Computed values

## LaTiO2S (P4/mmm)
SevenNet-0 (machine-learned potential) results
c$_{44}$: 25.28 GPa
polycrystalline Poisson's ratio ν (Hill average): 0.332
v$_{L}$ (polycrystal): 6.276 km s⁻¹
polycrystalline shear wave velocity: 3.144 km s⁻¹
Debye temperature derived from elastic moduli: 423.4 K

## 4H-ZnS (P63mc), started as P63mc (form 2)
Stillinger-Weber (force field) results
c$_{44}$: 20.59 GPa
E − E(P63mc, form 1): 0.00 meV/atom

## rock salt TiN (Fm$\bar{3}$m, #225)
LDA results
c$_{44}$: 179.7 GPa
experimental value: C44 170 GPa (cubic)

## SnNiAg (I4/mmm, #139)
PET-OMat-S (machine-learned potential) results
c$_{44}$: 36.77 GPa
polycrystalline Poisson's ratio ν (Hill average): 0.346

## Sn$_{2}$GeSiO$_{6}$ (R3, #146)
MACE-MPA-0 (machine-learned potential) results
c$_{44}$: 7.16 GPa
polycrystalline Poisson's ratio ν (Hill average): 0.284

## InSc$_{3}$N$_{4}$ (R$\bar{3}$m, #166)
PET-MAD-S 1.6 (machine-learned potential) results
c$_{44}$: 118.0 GPa
polycrystalline Poisson's ratio ν (Hill average): 0.215
v$_{L}$ (polycrystal): 8.316 km s⁻¹
polycrystalline shear wave velocity: 5.012 km s⁻¹
Debye temperature derived from elastic moduli: 729.3 K

## AlGaAs$_{2}$ (R3m, #160), lattice fixed to that of GaAlP$_{2}$
PBEsol results
c$_{44}$: 26.24 GPa

## Pb$_{3}$SnTe$_{4}$ (R3m, #160)
PET-OMat-S (machine-learned potential) results
c$_{44}$: 17.84 GPa
polycrystalline Poisson's ratio ν (Hill average): 0.302
v$_{L}$ (polycrystal): 2.547 km s⁻¹
polycrystalline shear wave velocity: 1.355 km s⁻¹
Debye temperature derived from elastic moduli: 137.4 K

## ZnHgMg$_{2}$O$_{4}$ (P4mm, #99)
SevenNet-l3i5 (machine-learned potential) results
c$_{44}$: 19.47 GPa

## CuAu-type GaInAs$_{2}$
PBE results
remark: doubtful
c$_{44}$: 39.23 GPa
polycrystalline Poisson's ratio ν (Hill average): 0.271
empirically estimated Vickers hardness: 4.371 GPa
v$_{L}$ (polycrystal): 4.207 km s⁻¹
polycrystalline shear wave velocity: 2.357 km s⁻¹
Debye temperature derived from elastic moduli: 261.5 K

## B2Al4AsPSb4 (P3m1)
PET-OMAD-S+D3(BJ) (machine-learned potential) results
c$_{44}$: 25.59 GPa
polycrystalline Poisson's ratio ν (Hill average): 0.307
empirically estimated Vickers hardness: 4.906 GPa
v$_{L}$ (polycrystal): 5.070 km s⁻¹
polycrystalline shear wave velocity: 2.676 km s⁻¹
Debye temperature derived from elastic moduli: 317.7 K

## Al$_{3}$RhIr$_{2}$ (P4/mmm, #123)
PET-OMat-S (machine-learned potential) results
c$_{44}$: 119.8 GPa
polycrystalline Poisson's ratio ν (Hill average): 0.295
v$_{L}$ (polycrystal): 5.508 km s⁻¹
polycrystalline shear wave velocity: 2.969 km s⁻¹
Debye temperature derived from elastic moduli: 413.1 K

## HgSrBaAs$_{2}$ (P3m1, #156)
PET-MAD-S 1.6 (machine-learned potential) results
c$_{44}$: 22.66 GPa

## Mg3Al2O6 (R3m)
SevenNet-l3i5 (machine-learned potential) results
c$_{44}$: 54.29 GPa
polycrystalline Poisson's ratio ν (Hill average): 0.345
v$_{L}$ (polycrystal): 8.521 km s⁻¹
polycrystalline shear wave velocity: 4.142 km s⁻¹
Debye temperature derived from elastic moduli: 627.4 K

## hexagonal Y$_{2}$O$_{3}$ (P$\bar{3}$m1, #164)
PET-OMat-S+D3(BJ) (machine-learned potential) results
c$_{44}$: 80.52 GPa

## PtCoFe6 (R-3m)
EAM (force field) results
c$_{44}$: 73.75 GPa
polycrystalline Poisson's ratio ν (Hill average): 0.322
v$_{L}$ (polycrystal): 5.561 km s⁻¹
polycrystalline shear wave velocity: 2.852 km s⁻¹
Debye temperature derived from elastic moduli: 420.8 K

## Ga$_{2}$InAs$_{3}$ (P6$_{3}$mc, #186)
GFN1-xTB (tight binding) results
c$_{44}$: 18.64 GPa
polycrystalline Poisson's ratio ν (Hill average): 0.318
empirically estimated Vickers hardness: 3.728 GPa
v$_{L}$ (polycrystal): 4.135 km s⁻¹
polycrystalline shear wave velocity: 2.136 km s⁻¹
Debye temperature derived from elastic moduli: 245.1 K

## PbGeSi$_{14}$ (P$\bar{4}$2m, #111)
GFN1-xTB (tight binding) results
c$_{44}$: 47.99 GPa

## AlGa$_{3}$In$_{2}$P$_{6}$ (P3m1, #156)
GFN1-xTB (tight binding) results
c$_{44}$: 26.31 GPa

## Cu3Au-type Ir$_{3}$Nb
r2SCAN results
c$_{44}$: 262.6 GPa
polycrystalline Poisson's ratio ν (Hill average): 0.236
v$_{L}$ (polycrystal): 5.813 km s⁻¹
polycrystalline shear wave velocity: 3.417 km s⁻¹
Debye temperature derived from elastic moduli: 458.4 K

## Li (Im-3m)
PBEsol+D3(BJ) results
c$_{44}$: 11.89 GPa
polycrystalline Poisson's ratio ν (Hill average): 0.369
experimental value: C44 8.8 GPa (298 K, EBSD-coupled nanoindentation), Poisson's ratio 0.36 (bcc, 298 K)

## ZnHgSTe (R3m, #160)
LDA results
c$_{44}$: 15.92 GPa
polycrystalline Poisson's ratio ν (Hill average): 0.373
v$_{L}$ (polycrystal): 3.780 km s⁻¹
polycrystalline shear wave velocity: 1.703 km s⁻¹
Debye temperature derived from elastic moduli: 194.7 K

## Sn$_{2}$InLiO$_{6}$ (R3, #146)
SevenNet-0 (machine-learned potential) results
c$_{44}$: 43.40 GPa
polycrystalline Poisson's ratio ν (Hill average): 0.302
v$_{L}$ (polycrystal): 5.453 km s⁻¹
polycrystalline shear wave velocity: 2.902 km s⁻¹
Debye temperature derived from elastic moduli: 416.8 K

## fcc Cu
PBE results
c$_{44}$: 77.30 GPa
polycrystalline Poisson's ratio ν (Hill average): 0.340
v$_{L}$ (polycrystal): 4.847 km s⁻¹
polycrystalline shear wave velocity: 2.386 km s⁻¹
Debye temperature derived from elastic moduli: 347.8 K
experimental value: C44 75 GPa (from elastic measurements), Poisson's ratio 0.35 (fcc), longitudinal speed of sound 5.01 km/s (approximate), transverse speed of sound 2300 m/s, or 2.3 km/s (fcc), Debye temperature 315 K (3-layer polytype, calorimetric, Debye curve fitted where Cm = half of 3R)